First-principles data

PBE+D3(BJ) gives a nanosheet of monoclinic ordered Hf0.5Zr0.5O2 in C2/m (1L) an average electron effective mass of 1.45 m_e. HSE06@PBE gives anatase hafnium oxide(001) (7.8-Å-thick slab) an ionisation energy of 7.15 eV. SevenNet-0 (machine-learned potential) predicts that alpha-quartz beryllium fluoride(0001) (5.2-Å-thick slab) has a surface energy σ of 0.81 J/m2. DFT (LDA) predicts that a (111) slab of cubic Nb (niobium) in Im-3m (8.6-Å-thick slab) has a computed energy gap of 0.00 eV. When bulk Nb (Im-3m) is measured, the band gap is 0 eV (a metal, no gap). PBEsol+D3 gives orthorhombic ordered In0.5Al0.5N in Pmn2_1 an atomic volume of 12.6 Å3/atom. PBE+D3(BJ) predicts that the (11-20) surface of Sr2NF in R-3m (3.8 Å film) (remark: doubtful: it includes the strain energy of another functional's geometry) has a surface energy σ of 0.90 J/m2. PBE+D3(BJ) gives Sn3GeS8 in P2/m an atomic volume of 21.7 Å3/atom. HSEsol gives the (11-20) surface of SnSi3 in P3m1 (6.0 Å film, hydrogen-capped) a computed lowest direct band-gap energy E_dir of 3.006 eV. DFT-r2SCAN predicts that a nanosheet of BN (boron nitride) has a computed energy gap of 5.24 eV. DFT (LDA) predicts that a neutral vacant Si site (VSi) (site 2 of 2) in tetragonal ordered Ge0.5Si2.5N4 in I-4 (28-atom supercell, referenced to the pure elements) (remark: doubtful: it includes the strain energy of another functional's geometry) has a formation enthalpy of 11.03 eV. PBE+D3(BJ) predicts that a nanosheet of monoclinic In3GaTeSe3 in Cm (2 ML) has a cleavage energy of 0.31 J/m2. DFT-r2SCAN gives orthorhombic PdNiSi2(010) in Pmn2_1 (10.7-Å-thick slab) a work function of 4.79 eV. DFT-PBEsol predicts that Ti substituting for In in LiInO2 in I41/amd (25% Ti) (remark: doubtful: the moment doesn't fit the electron count, so bands are partly filled on this k-mesh) has a computed maximum gap around the Fermi energy of 2.421 eV and a computed energy separation between the highest filled and lowest empty states of 0.000 eV. As measured, undoped LiInO2 (tetragonal, I41/amd) has a band gap of 4.0 eV (powder, UV-vis diffuse reflectance). DFT-r2SCAN gives neutral antisite Zn on the Sn sublattice (ZnSn) in spinel zinc orthostannate in Fd-3m (28-atom supercell, referenced to the pure elements) a formation enthalpy of 3.48 eV. rev-vdW-DF2 predicts that a nanosheet of trigonal PtAsF in P3m1 (2 ML) (remark: doubtful) has an ionisation energy of 4.52 eV. DFT-PBE predicts that a neutral vacant S site (VS) (site 1 of 2) in orthorhombic Mg2SnS3 in Immm (30-atom supercell, referenced to the pure elements) (remark: doubtful: it includes the strain energy of another functional's geometry) has a formation enthalpy of 2.93 eV.